C26H14Cl2N2O4 (P-1): theory against experiment

Volume
- calculated, r²SCAN+rVV10: 10.5 Å³/atom
- expt.: 11.18 Å³/atom (296 K, diffraction)